DFT results

[MACE-MPA-0 (machine-learned potential)] CaCu3Si4O12 [Im-3, no. 204]: E_f = -2.09 eV atom⁻¹
[r2SCAN+rVV10] Nb5Si3 (niobium silicide) [Fmmm, no. 69], Pd substitutional on Si (9-fold site), 1 out of 12: DOS near E_F (about ±0.4 eV) = 0.378 states/eV per atom
[r2SCAN] CoNiCr4S8 [I-4m2] (remark: doubtful): DOS near E_F (about ±0.4 eV) = 0.400 states/eV per atom, spin polarisation in the vicinity of the Fermi level = 33.71 %, max. atomic spin moment m_s = 2.953 μ_B
[PBEsol] Sc2Te3 [P21/m], (010) surface, 10.1 Å film: IP = 5.15 eV
[HSE06] intermetallic Pd5Au(100) surface [C2/m, no. 12], thickness t = 6.8 Å: calculated E_g = 0.00 eV
[r2SCAN] Al2SnWO8 (aluminum tin tungsten oxide) [Cm, no. 8], Sb substitutional on Sn, 1 out of 4: substitution energy = 1.15 eV
[WC] Mo2Rh5Co [Amm2]: DOS near E_F (about ±0.4 eV) = 0.841 states/eV per atom, spin polarisation in the vicinity of the Fermi level = 0.10 %, max. atomic spin moment m_s = 0.915 μ_B
[HSE06] Na2CaP2O7 [P-1], neutral Na vacancy (6-fold site), 48-atom cell, from the pure elements (remark: doubtful: it includes the strain energy of another functional's geometry): E_f = 5.88 eV
[r2SCAN] intermetallic NiAuSn6 [C2/m, no. 12]: DOS near E_F (about ±0.4 eV) = 0.477 states/eV per atom
[HSE06] cation-ordered orthorhombic ZnTiN2(010) surface, thickness t = 9.7 Å: surface energy σ = 1.72 J/m2
[HISS] SrCo2O3 (strontium cobalt oxide) [Cmmm, no. 65]: magnetization M = 0.33 Bohr magnetons per atom
[LDA] Y5TeSe5(100) surface [C2/m, no. 12], thickness t = 12.2 Å: WF = 3.52 eV
[PET-OMat-S (machine-learned potential)] LaNiGe2 (lanthanum nickel germanide) [Cmcm, no. 63]: E_f = -0.78 eV atom⁻¹
[SCAN+rVV10] CdZn3Te4 (cadmium zinc telluride) [Pmm2, no. 25], neutral Zn vacancy (site 1 of 2), 32-atom supercell: calculated width of the largest electronic gap close to E_F = 1.366 eV, calculated E_gap (HOMO-LUMO) = 0.000 eV
[PBEsol] Ti2CuH2 [I4/mmm], (100) surface, 6.2 Å film: DOS near E_F (about ±0.2 eV) = 0.650 states/eV per atom
[r2SCAN+rVV10] W3ReSSe7 [Pm], N substituting for Se (site 5 of 7), 14.3% N: lattice parameter a = 5.572 Å, length of lattice vector b = 3.219 Å, lattice constant c = 12.88 Å, mean distance between the dopant and its 3 nearest neighbours = 2.030 Å, volumetric strain based on volume per atom = -5.477 %
[LDA] SrS3 [Aea2], (010) surface, 12.1 Å film (remark: doubtful: it includes the strain energy of another functional's geometry): surface energy σ = 0.40 J/m2
[optPBE-vdW] Pd2Cu3Ga8 [Cmmm], (010) surface, 6.1 Å film: WF = 4.67 eV
[LDA] Pu3Ga [Pm-3m] (remark: not the ground state): E_f = -0.26 eV atom⁻¹; vs observed: formation enthalpy -158.2 kJ/mol (solution calorimetry)
[HSE06] intermetallic CrIr(11-20) surface [P-6m2, no. 187], thickness t = 9.3 Å: calculated E_g = 0.00 eV
[MACE-MPA-0 (machine-learned potential)] W2MoSe2Te4 [P3m1, no. 156], neutral W vacancy (next to 6 Se), 36-atom simulation cell, with respect to the elemental phases (remark: doubtful: it includes the strain energy of another functional's geometry): E_f = 2.51 eV
[rVV10] ScSiSe3 [R-3, no. 148], freestanding sheet, 2 layers thick: IP = 6.24 eV
[LDA] SrMgZn3O5 (strontium magnesium zinc oxide) [Cm, no. 8] (remark: doubtful: it includes the strain energy of another functional's geometry): mixing energy relative to SrMg4O5 and SrZn4O5 in the C2/m structure = -14.75 meV atom⁻¹
[optB88-vdW] Cr3CoTe4Br4 [P1, no. 1] (remark: doubtful: it includes the strain energy of another functional's geometry): E_f = -0.53 eV atom⁻¹